Simulation summary

Crystal, Symmetry, lab value, Method, Result
LiSiBO4, I-4, -, GGA-PBE, crystallographic density Dx 2.69 g/cm³; E_hull (compound itself excluded from the hull) 64 meV atom⁻¹; atomisation energy per atom 6.06 eV per atom
TaN2, I4/mcm, -, r²SCAN, cell volume per atom 9 Å³ per atom
LaInTe2, R-3m, -, HSE, calculated Eg 0.8 eV
K2CuAuBr6, P21, -, r²SCAN+rVV10, crystallographic density Dx 4.74 g/cm³; E_hull (compound itself excluded from the hull) 31 meV atom⁻¹; atomisation energy per atom 2.83 eV per atom
CdCoTc2O6, Pmc21, -, r²SCAN+U, crystallographic density Dx 7.05 g/cm³; E_hull (compound itself excluded from the hull) 48 meV atom⁻¹
CsFe2F6, Imma, -, r²SCAN+U, formation energy -2.8 eV per atom
LaFe2Ge2, I4/mmm, -, r²SCAN, bulk modulus K 98 GPa
LuRu, Pm-3m, -, GGA-PBE, formation energy -0.4 eV per atom
CeGa6, P4/nbm, "density 6.59 g/cm³ (PuGa6 type, X-ray density, X-ray diffraction)", GGA-PBE, crystallographic density Dx 6.64 g/cm³; E_hull (compound itself excluded from the hull) -9 meV atom⁻¹; atomisation energy per atom 3.20 eV per atom; density of states at the Fermi energy 0.89 per eV per atom
TbRhIn, P-62m, -, GGA-PBE, formation energy -0.7 eV per atom
CsCu3TiS4, C2221, -, r²SCAN+rVV10, crystallographic density Dx 4.52 g/cm³; E_hull (compound itself excluded from the hull) 5 meV atom⁻¹; atomisation energy per atom 4.37 eV per atom
Rb2SrSnTe4, I-42m, -, r²SCAN+rVV10, crystallographic density Dx 4.82 g/cm³; E_hull (compound itself excluded from the hull) 29 meV atom⁻¹; atomisation energy per atom 3.25 eV per atom
CoRhGe, Cmcm, -, r²SCAN, net spin moment 0.0 Bohr magnetons per atom
RhGa3, Cmcm, RhGa3 (Cmc21): volume 15.56 Å³/atom (diffraction), GGA-PBE, cell volume per atom 16 Å³ per atom
Na3AgS2, Ibam, -, HSE, calculated minimum vertical gap between the valence and conduction bands 3.55 eV
LiSrAs, P-6m2, -, HSEsol, calculated minimum vertical gap between the valence and conduction bands 1.47 eV; crystallographic density Dx 4.00 g/cm³; E_hull (compound itself excluded from the hull) 95 meV atom⁻¹